Computed values

compound, symmetry, system, measured, method, remark, result
potassium scandium vanadium phosphide (KSc3VP4), "P-43m, #215", under biaxial strain of -1.2% in the (001) plane, -, DFT (PBEsol), -, "DOS near E_F (about ±0.2 eV) 1.076 states/eV per atom; E_strain 1.275 meV per atom; average in-plane normal stress (+ tensile, − compressive) -0.735 GPa"
hafnium nitride (HfN), "P63/mmc, #194", "+1.6% [0001] uniaxial strain, lateral dimensions fixed", -, DFT (PBE), -, DOS near E_F (about ±0.2 eV) 0.284 states/eV per atom; E_strain 4.899 meV per atom; uniaxial stress (tension positive) 8.613 GPa
high-temperature hexagonal CsCuCl3, -, -, "CsCuCl3 (phase not stated): ordered moment 0.58 μB (for Cu, 4.2 K, neutron diffraction)", DFT (PBE), -, DOS near E_F (about ±0.2 eV) 0.817 states/eV per atom; spin polarisation near the Fermi level -98.53 %; largest atomic spin magnetic moment 0.531 Bohr magnetons
rock salt TaC, "Fm-3m, #225", -, -, DFT-LDA, -, DOS near E_F (about ±0.2 eV) 0.317 states/eV per atom; avg. Fermi velocity v_F 9.475 10⁵ m/s
intermetallic AuGa2, "Fm-3m, #225", -, -, LDA (VWN)+SOC, -, DOS near E_F (about ±0.2 eV) 0.314 states/eV per atom; avg. Fermi velocity v_F 10.67 10⁵ m/s
CoPd, P-6m2, -, "Co0.5Pd0.5 (alloy, Fm-3m): ordered moment 1.97 μB (for Co, magnetic diffuse neutron scattering)", r2SCAN meta-GGA, -, DOS near E_F (about ±0.2 eV) 0.892 states/eV per atom; avg. Fermi velocity v_F 3.702 10⁵ m/s; spin polarisation near the Fermi level -72.50 %; largest atomic spin magnetic moment 2.081 Bohr magnetons
strontium nitride (Sr2N), "R-3m, #166", -, -, DFT (PBE), -, DOS near E_F (about ±0.2 eV) 0.331 states/eV per atom; avg. Fermi velocity v_F 4.581 10⁵ m/s
Na3Sb, Pmm2, +0.8% uniaxial strain along [010], -, SCAN, doubtful, DOS near E_F (about ±0.2 eV) 0.215 states/eV per atom; avg. Fermi velocity v_F 7.056 10⁵ m/s
magnesium silicide (MgSi3), "P-6m2, #187", -, -, rSCAN, -, DOS near E_F (about ±0.2 eV) 0.407 states/eV per atom
SbVTe4, -, "sheet, +1.5% uniaxial strain in its plane, at right angles to a shortest lattice vector", -, DFT (PBE), -, DOS near E_F (about ±0.2 eV) 0.493 states/eV per atom; spin polarisation near the Fermi level 28.28 %; largest atomic spin magnetic moment 1.312 Bohr magnetons; 2D uniaxial stress σ (positive in tension) 0.695 N/m
intermetallic CoNi2Cu2, "R3m, #160", P = 15 GPa, -, r2SCAN meta-GGA, -, DOS near E_F (about ±0.2 eV) 0.765 states/eV per atom; spin polarisation near the Fermi level -59.53 %; largest atomic spin magnetic moment 1.849 Bohr magnetons
iridium antimonide (Ir2Sb), "Fm-3m, #225", -, -, DFT (PBEsol), -, DOS near E_F (about ±0.2 eV) 0.327 states/eV per atom; avg. Fermi velocity v_F 9.901 10⁵ m/s; isotropic shear modulus μ (Hill approximation) 69.03 GPa; Young's modulus (Voigt–Reuss–Hill average) 187.6 GPa; C11 324.7 GPa; C12 169.8 GPa
ordered Ta1.5Nb0.5CN, "P3m1, #156", "+2% [0001] uniaxial strain, lateral dimensions fixed", -, DFT-LDA, -, DOS near E_F (about ±0.2 eV) 0.606 states/eV per atom
D022 VNi3, I4/mmm, at 8 GPa, -, revTPSS, -, DOS near E_F (about ±0.2 eV) 0.653 states/eV per atom; avg. Fermi velocity v_F 2.774 10⁵ m/s
AlB2-type HfB2, -, -, -, DFT (PBEsol), -, DOS near E_F (about ±0.2 eV) 0.094 states/eV per atom
palladium platinum telluride (PdPtTe2), "P-3m1, #164", -, -, revPBE, -, DOS near E_F (about ±0.2 eV) 0.535 states/eV per atom
ordered PtGe0.5Si0.5, "Pmn21, #31", under biaxial strain of +1.5% in the (001) plane, -, DFT (PBEsol), -, DOS near E_F (about ±0.2 eV) 0.251 states/eV per atom
Sb4AlP2As3, "I-4m2, #119", -, -, DFT-LDA, -, DOS near E_F (about ±0.2 eV) 0.389 states/eV per atom
intermetallic LuIn3, "Pm-3m, #221", -, -, DFT-LDA, -, DOS near E_F (about ±0.2 eV) 0.421 states/eV per atom
niobium molybdenum sulfide (NbMoS4), "R3m, #160", -, -, GFN1-xTB (tight binding), -, DOS near E_F (about ±0.2 eV) 0.746 states/eV per atom; isotropic shear modulus μ (Hill approximation) 19.71 GPa; Young's modulus (Voigt–Reuss–Hill average) 52.56 GPa; C11 131.9 GPa; C12 41.36 GPa; C13 12.77 GPa
GeSiCSn, "Pmm2, #25", P = 4.5 GPa, -, revPBE, -, DOS near E_F (about ±0.2 eV) 0.238 states/eV per atom; avg. Fermi velocity v_F 8.986 10⁵ m/s
HfZr3C4, Pm-3m, +2.4% biaxial strain in the (110) plane, -, RPBE, -, DOS near E_F (about ±0.2 eV) 0.143 states/eV per atom
intermetallic LaIn3, "Pm-3m, #221", -, -, r2SCAN meta-GGA, -, DOS near E_F (about ±0.2 eV) 0.501 states/eV per atom; isotropic shear modulus μ (Hill approximation) 30.72 GPa; Young's modulus (Voigt–Reuss–Hill average) 77.65 GPa; C11 92.72 GPa; C12 35.83 GPa; C44 32.34 GPa
PbSnCdSe3, I4mm, -, -, r2SCAN meta-GGA, -, DOS near E_F (about ±0.2 eV) 0.047 states/eV per atom
titanium iridium silicide (TiIrSi2), "P21/m, #11", -, -, PBE+SOC, -, DOS near E_F (about ±0.2 eV) 0.554 states/eV per atom
PdNiSi2, P21/m, -, -, r2SCAN meta-GGA, -, DOS near E_F (about ±0.2 eV) 0.306 states/eV per atom
MgAg2SnSe4, C2/m, -, -, DFT (PBE), -, DOS near E_F (about ±0.2 eV) 0.344 states/eV per atom
GeHg2SnO5, "P3m1, #156", -, -, DFT-LDA, -, DOS near E_F (about ±0.2 eV) 0.162 states/eV per atom
MoReTe4, P-6m2, -, -, LDA (VWN), -, DOS near E_F (about ±0.2 eV) 0.667 states/eV per atom; largest atomic spin magnetic moment 0.001 Bohr magnetons
SrPdZnGe2, I-4m2, +1.5% uniaxial strain along [100], -, DFT (PBEsol), -, DOS near E_F (about ±0.2 eV) 0.327 states/eV per atom; E_strain 1.662 meV per atom; uniaxial stress (tension positive) 1.803 GPa
yttrium nickel silicide (YNi2Si2), "I4/mmm, #139", -, -, PBE+rVV10L, -, DOS near E_F (about ±0.2 eV) 0.610 states/eV per atom
intermetallic VAl, "P4/mmm, #123", -, -, DFT (PBE), -, DOS near E_F (about ±0.2 eV) 0.688 states/eV per atom; avg. Fermi velocity v_F 3.394 10⁵ m/s